At the MACE-MPA-0 (machine-learned potential) level, tetragonal La₂CdSiO₆ in P4/mmm shows a volume of 13 Å³ per atom.

At the PBE+D3(BJ) level, trigonal TiSnS₄ in P3̄m1 (pressurized to 1 GPa) shows a volume of 20 Å³ per atom.

According to DFT-PBE, tetragonal WNi in P4/mmm ((001) plane strained biaxially by -3.6%) has a volume of 13 Å³ per atom.

At the DFT-PBE level, TiCu in P4/nmm (-4.5% biaxial strain in the (001) plane) shows a volume of 14 Å³ per atom. Experiment gives unstrained TiCu (P4/nmm) a volume of 14.22 Å³/atom (diffraction).

According to PET-MAD-S 1.6+D3(BJ) (machine-learned potential), rhombohedral ZnCl₂ in R3̄m (pressurized to 1.5 GPa) has a volume of 20 Å³ per atom. As measured, ZnCl2 (P21/c) at ambient pressure has a volume of 25.33 Å³/atom (diffraction).

At the PET-MAD-S 1.6 (machine-learned potential) level, rhombohedral PbSnPBi in R3m (remark: doubtful: it relaxed to a cell whose proportions differ from the given one's by over 8%) shows a volume of 36 Å³ per atom.

At the SevenNet-l3i5 (machine-learned potential) level, ScAlN2O8 in C2 shows a volume of 12 Å³ per atom.

At the DFT-PBE level, PtIrSi in F-43m shows a volume of 17 Å³ per atom.

According to DFT (LDA), B2 NiGa in Pm-3m (-1% biaxial strain in the (110) plane) has a volume of 11 Å³ per atom. As measured, unstrained NiGa (Pm-3m) has a volume of 12.02 Å³/atom (diffraction).

According to DFT-PBEsol, monoclinic Hf₅NbN₆ in C2/m has a volume of 11 Å³ per atom.

At the DFT-PBEsol level, orthorhombic ordered Hf₂.₅Zr₂.₅Pt₃ in Amm2 ((001) plane strained biaxially by +0.5%) shows a volume of 19 Å³ per atom.

At the DFT-r2SCAN level, tetragonal Sb₂O₃ in P4̄2₁c shows a volume of 17 Å³ per atom. In experiments on Sb2O3 (Fd-3m), the volume is 17.17 Å³/atom (diffraction).

According to MACE-MPA-0 (machine-learned potential), cubic BiTe in Fm3̄m has a volume of 34 Å³ per atom. In the lab, it shows a volume of 33.85 Å³/atom (diffraction).

At the PBE+D3(BJ) level, hexagonal MoSSe in P6̄m2 shows a volume of 18 Å³ per atom.

According to DFT-r2SCAN, orthorhombic Na₉Ga₄ in Cmcm ((001) plane strained biaxially by -3%) has a volume of 25 Å³ per atom.

According to DFT (LDA), galena (PbS) in Fm-3m has a volume of 24 Å³ per atom. Measurements on it find a volume of 26.15 Å³/atom (diffraction).